DFT results

| formula | symmetry | case | functional | remark | result | experiment |
|---|---|---|---|---|---|---|
| orthorhombic La₂Ni₂Sn | #71 | - | HSE06 | - | enthalpy of formation -0.59 eV atom⁻¹ | - |
| cubic La₆LuScO₂ | #225 | +0.5% biaxial strain in the (001) plane | HISS+SOC | - | density of states within about 0.2 eV of the Fermi energy 0.656 states/eV per atom; energy relative to the unstrained structure 0.390 meV atom⁻¹; direction-averaged in-plane stress σip (positive for tension) 0.457 GPa | - |
| WGe | P4/nmm | - | WC | - | volume 15.3 Å³/atom | - |
| PbSi6C7 | I-4m2 | - | r2SCAN | - | enthalpy of formation -0.02 eV atom⁻¹ | - |
| monoclinic Zr₂TaC₂ | #15 | - | r2SCAN | - | volume 14.8 Å³/atom | - |
| Cd2Hg2ZnSe5 | R3m | +1.2% biaxial strain in the (10-10) plane | LDA | - | volume 27.0 Å³/atom | - |
| MgY3N | Pm-3m | - | TM | - | volume 22.9 Å³/atom | - |
| orthorhombic BeHg₃S₂Se₂ | #42 | +1% biaxial strain in the (001) plane | SevenNet-0+D3(BJ) (machine-learned potential) | - | energy relative to the unstrained structure 0.710 meV atom⁻¹; direction-averaged in-plane stress σip (positive for tension) 0.469 GPa | - |
| trigonal CaMgPd₂Ge₂ | #164 | - | PET-OMAD-S (machine-learned potential) | - | volume 18.4 Å³/atom | - |
| rhombohedral TlHF₂ | #166 | - | r2SCAN | without LO-TO splitting | highest-frequency Γ mode without LO–TO splitting 1209 cm^-1 | - |
| cubic MgTl | #221 | on the lattice of LiTl | LDA | - | density of states within about 0.2 eV of the Fermi energy 0.283 states/eV per atom; Fermi velocity averaged over the Fermi surface 17.43 10⁵ m/s | - |
| AlB2-type MnB2 | P6/mmm | - | PET-OMat-S (machine-learned potential) | - | volume 7.5 Å³/atom | volume 7.93 Å³/atom (diffraction) |
| trigonal AsSeCl | #156 | at 4 GPa | r2SCAN+D3(BJ) | - | calculated bandgap 1.15 eV | - |
| Hf3TiC4 | Pm-3m | - | r2SCAN | - | density of states within about 0.2 eV of the Fermi energy 0.113 states/eV per atom | - |
| monoclinic TiPt₂S₃Se₃ | #8 | -2.25% biaxial strain in the (001) plane | PBEsol+DMFT | - | maximum dynamically screened moment of a d shell in the paramagnetic state 0.004 Bohr magnetons; maximum equal-time d-shell moment 1.483 Bohr magnetons | - |
| orthorhombic MoIrGeSi | #65 | - | PBEsol | - | enthalpy of formation -0.28 eV atom⁻¹ | - |
| orthorhombic SiC | #65 | at 8 GPa | r2SCAN+D3(BJ) | - | volume 13.4 Å³/atom | SiC (R3m) at ambient pressure: volume 10.35 Å³/atom (diffraction) |
| tetragonal CsAgBr₂ | #123 | - | PBEsol | - | volume 35.0 Å³/atom | CsAgBr2 (Cmcm): volume 33.86 Å³/atom (diffraction) |
| monoclinic KBaBO₃ | #12 | - | SevenNet-0 (machine-learned potential) | without LO-TO splitting | highest-frequency Γ mode without LO–TO splitting 1186 cm^-1 | - |
| tetragonal Nb₈TeS₃ | #107 | - | r2SCAN+rVV10+SOC | - | volume 18.9 Å³/atom | - |
| tetragonal HfSiO₄ | #113 | - | evGW@r2SCAN | - | calculated bandgap 5.81 eV | HfSiO4 (amorphous): band gap 6.0 eV |
| trigonal BaPbWO₆ | #149 | - | HLE17 | - | calculated direct gap Eg,dir 1.719 eV | - |
| CdGa4Bi4Te | R3m | - | PBEsol | - | volume 32.2 Å³/atom | - |
| orthorhombic TaNb₂Au₆Al₃ | #65 | - | r2SCAN | - | calculated bandgap 0.00 eV | - |
| hexagonal Hf₃Ru₃BP₂ | #189 | - | PBEsol | - | bulk modulus B 240 GPa | - |
| cubic RuCuAl₂ | #225 | - | r2SCAN | - | lattice parameter a 5.935 Å; crystal density 6.945 g/cm^3; mean nearest-neighbour distance 2.570 Å | - |
| wurtz-stannite AgCd2GaSe4 | Pmn21 | - | MACE-MPA-0+D3(BJ) (machine-learned potential) | - | enthalpy of formation -0.51 eV atom⁻¹ | - |
| InGaAlN3 | Cm | - | r2SCAN | - | crystal density 5.719 g/cm^3; mean nearest-neighbour distance 1.941 Å; lattice parameter a 10.84 Å; lattice constant b 3.246 Å; unit cell dimension c 4.626 Å; conventional-cell β 115.3 ° | - |
| InBAl3N5 | R3m | - | PET-MAD-S 1.6 (machine-learned potential) | - | lowest zone-centre optic mode frequency (negative when imaginary) 78.59 cm^-1 | - |
| HgIn4As4Se | R3m | - | r2SCAN+D3(BJ)-ATM | - | calculated bandgap 0.00 eV | - |
| InCl | Cmcm | +1.5% biaxial strain in the (001) plane | PBEsol | - | calculated bandgap 0.71 eV | - |
| orthorhombic Ba₂Au₃Ga | #25 | - | HSE06 | without LO-TO splitting | highest-frequency Γ mode without LO–TO splitting 169 cm^-1 | - |